Computed values

formula  symmetry  system  experimental value  theory  remark  result
NaAu3Se2  P-3m1  -  -  GW (G0W0 from LDA)  -  computed energy gap 1.2 eV
columbite TiO2  -  -  TiO2 (anatase, I41/amd): hole mass = 0.8 m_e  r2SCAN  -  mh* (harmonic average over directions) 1.508 m_e
In3AsSb2  I4/mmm  -1.5% biaxial strain in the (001) plane  -  PBE  -  lattice strain perpendicular to the (001) planes 0.734 %
Ti3Fe5  Im-3m  -1% biaxial strain in the (001) plane  -  EAM (force field)  -  V/N 13 Å³/atom
Ga2SeS  P-6m2  -  -  PBE+D3(BJ)  -  computed energy gap 1.0 eV
YLuAl2O6  P-3m1  -  -  revTPSS  -  conduction-band effective mass 0.37 m_e
Cd2TeSe  Cm  -  -  r2SCAN  -  unit-cell edge length a 16.59 Å; cell parameter along the b axis 4.501 Å; length of lattice vector c 7.750 Å; density 5.596 g/cc; mean nearest-neighbour distance 2.711 Å; interaxial angle β in the conventional cell 117.8 degrees
ZrTiPd2Sn2  P-4m2  at 4 GPa  -  PBE  without LO-TO splitting  highest optical phonon frequency at Γ 226 cm^-1
VSnSe4  P-3m1  -  -  PBE+D3(BJ)  -  unit-cell edge length a 3.650 Å; length of lattice vector c 11.64 Å; density 6.004 g/cc; mean nearest-neighbour distance 2.613 Å; distance from selenium to the closest atom in its first coordination shell 2.544 Å; first-shell Se bond distance (max.) 2.683 Å
BaSrNiWO6  F-43m  +1.6% uniaxial strain along [001]  -  mBJ  -  max. atomic spin moment ms 1.809 μ_B
VHfTaSe6  P3m1  +3% biaxial strain in the (0001) plane  -  r2SCAN  -  net magnetic moment μ 0.1 Bohr magnetons per atom
BaMn2P2  I4/mmm  -  volume = 21.29 Å³/atom (diffraction)  MACE-MPA-0 (machine-learned potential)  not the ground state  V/N 19 Å³/atom